DFT results

hexagonal-diamond Ge | PBEsol | lattice constant a 3.996 Å | lattice constant c 6.588 Å | density 5.295 g/cm³ | mean distance to the nearest neighbour 2.451 Å | shortest distance from Ge to its first shell of neighbours 2.451 Å | longest distance from Ge to its first shell of neighbours 2.465 Å; vs expt.: Ge (Fd-3m): density 5.323 g/cm³ (at STP); Ge (P63/mmc): a = 3.986, c = 6.577 Å (nanostructure, synchrotron X-ray diffraction)
orthorhombic MoVC2 (space group No. 51) | PBE | density of states within about 0.2 eV of the Fermi level 0.627 states/eV per atom
rhombohedral MgFeO3 (space group No. 148), +4.5% biaxial strain in the (0001) plane, other dimensions held | CHGNet 0.3.0 (machine-learned potential) | energy relative to the unstrained cell 35.51 meV/atom | mean in-plane stress, positive in tension 12.40 GPa
hexagonal Gd2O3 | r2SCAN (remark: doubtful) | mean electron mass 0.73 m_e
orthorhombic Rb2VPAs (space group No. 71) | LDA | density of states at the Fermi level 0.414 states/eV per atom | spin polarisation near the Fermi level 28.64 % | largest spin moment on one atom 2.037 μB
fcc Rh | LDA | density of states within about 0.2 eV of the Fermi level 1.226 states/eV per atom | mean Fermi velocity 6.393 10⁵ m/s | shear modulus (Hill average) 187.3 GPa | Young's modulus (Hill average) 470.9 GPa | elastic constant C11 506.8 GPa | elastic constant C12 231.2 GPa; vs expt.: shear modulus 153 GPa, Young's modulus 378 GPa, C11 413 GPa (fcc, 300 K), C12 194 GPa (single crystal)
rock-salt RbBr (space group No. 225), -1% uniaxial strain along [001] | r2SCAN+D3(BJ) | mean electron mass 0.38 m_e
tetragonal Cs2MgH2F2 (space group No. 139), -3% uniaxial strain along [001] | HSE06@PBE | calculated smallest direct gap 5.062 eV